Calculated properties

Crystal & Space group & Theory & Result & observed \\
\hline
AuTcF7 & P-1 & r2SCAN+rVV10 & total magnetic moment per atom 0.00 Bohr magnetons per atom & - \\
Li$_3$P$_7$ & R3c, rhombohedral & HSE06 hybrid DFT & theoretical VBM–CBM gap 3.06 eV & - \\
LaSc(BO$_3$)$_2$ & R$\bar{3}$c, rhombohedral & r2SCAN, of the electrons alone & refractive index n 1.863; Δn 0.085 & - \\
CaLuRu$_4$Ge$_4$ & P4/mmm, tetragonal & r2SCAN meta-GGA & total magnetic moment per atom 0.00 Bohr magnetons per atom & - \\
U$_3$VSb$_5$ & P6$_3$/mcm, hexagonal & r2SCAN+rVV10 & density 10.11 g/cm3; energy relative to the most stable decomposition products -56 meV atom⁻¹; cohesive energy (E$_{coh}$) 4.68 eV per atom; total density of states (TDOS) at E$_F$ 0.59 per eV per atom & - \\
Rb$_2$Cd$_2$O$_3$ & P2$_1$/c, monoclinic & r2SCAN+rVV10 & density 5.52 g/cm3; energy relative to the most stable decomposition products 2 meV atom⁻¹; cohesive energy (E$_{coh}$) 3.14 eV per atom & - \\
CsLuO$_2$ & P4/nmm, tetragonal & GGA-PBE & theoretical VBM–CBM gap 2.77 eV & - \\
K$_4$Fe$_3$F$_{12}$ & R$\bar{3}$m, rhombohedral & GGA-PBE & total magnetic moment per atom 0.00 Bohr magnetons per atom & net moment 0.285 μB/atom (at 10 K, by magnetisation and neutron diffraction, on a powder) \\